SnSi2GeO8 (space group P-1) | rigid-ion Morse (force field) | bulk modulus: 274 GPa
MgZnSiGeO6 (space group R3) | SevenNet-0 (machine-learned potential) | bulk modulus: 168 GPa
FeCoNi intermetallic (space group Imm2) | PET-OMat-S (machine-learned potential) | bulk modulus: 169 GPa; vs experiment: FeCoNi (alloy, Fm-3m): bulk modulus 177 GPa (from single-crystal sound velocities)
HfTiGe2Si2 (space group C2) | MACE-MPA-0 (machine-learned potential) | bulk modulus: 139 GPa
AlIn3 intermetallic (space group Pm-3m) | PBEsol | bulk modulus: 49 GPa
Mo2AsP (space group Pmn21) | SevenNet-0 (machine-learned potential) | bulk modulus: 174 GPa
TiTaGe2 (space group Amm2) | PBE | bulk modulus: 144 GPa
TaSiC2 (space group P3m1) | PET-OMAD-S (machine-learned potential) | bulk modulus: 208 GPa
Fe2PtPd (space group Cmmm) | SevenNet-l3i5 (machine-learned potential) | bulk modulus: 176 GPa
GeSb2Se2Te2 (space group R-3m) | SevenNet-l3i5 (machine-learned potential) | bulk modulus: 49 GPa
MgScSe2I (space group I-4m2) | MACE-MPA-0 (machine-learned potential) | bulk modulus: 37 GPa
Ti2AuCu intermetallic (space group P4mm) | PET-OMAD-S (machine-learned potential) | bulk modulus: 141 GPa
Sn4S6TeSe (space group R3m) | LDA | bulk modulus: 44 GPa
PtCuAl4 intermetallic (space group P4/mmm) | PET-MAD-S 1.6 (machine-learned potential) | bulk modulus: 107 GPa
indium gallium aluminum phosphide (InGa2Al2P5) (space group Pm) | MACE-MPA-0+D3(BJ) (machine-learned potential) | bulk modulus: 87 GPa
Ti2Pt2GeSi (space group R3m) | PET-MAD-S 1.6 (machine-learned potential) | bulk modulus: 168 GPa
rock-salt LuS (space group Fm-3m) | PBE | bulk modulus: 102 GPa
Ca3S2Se (space group P-6m2) | PET-OMat-S (machine-learned potential) | bulk modulus: 53 GPa
Cd3HgZnTe5 (space group R3m) | PET-OMAD-S (machine-learned potential) | bulk modulus: 42 GPa
La2Pt3AuSn3Si (space group P1) | PET-OMat-S (machine-learned potential) | bulk modulus: 94 GPa
zinc mercury indium sulfide (ZnHgIn4S8) (space group F-43m) | PBE+D3(BJ) | bulk modulus: 72 GPa
aluminum indium gallium oxide (Al2InGaO6) (space group R3) | PBEsol | bulk modulus: 206 GPa
hafnium tantalum silicide (HfTaSi) (space group Fmmm) | SevenNet-l3i5 (machine-learned potential) | bulk modulus: 180 GPa
TaSnSe4 (space group P2/m) | PBE+D3(BJ) | bulk modulus: 36 GPa
PtNiGeSi (space group P21/m) | MACE-MPA-0 (machine-learned potential) | bulk modulus: 146 GPa
Hf2ZrPtS8 (space group P-1) | PBE+D3(BJ) | bulk modulus: 38 GPa
lithium indium oxide (space group R-3m) | MACE-MPA-0 (machine-learned potential) | bulk modulus: 94 GPa
Sn3Si5 (space group P-43m) | SevenNet-l3i5 (machine-learned potential) | bulk modulus: 53 GPa
InGaSeTe (space group R3m) | PBE+D3(BJ) | bulk modulus: 27 GPa
Mg2SiGeO6 (space group Cm) | MACE-MPA-0 (machine-learned potential) | bulk modulus: 140 GPa
Ni2AsI (space group P-6m2) | LDA | bulk modulus: 107 GPa
GaAlAsP (space group I212121) | r2SCAN+D3(BJ)-ATM | bulk modulus: 84 GPa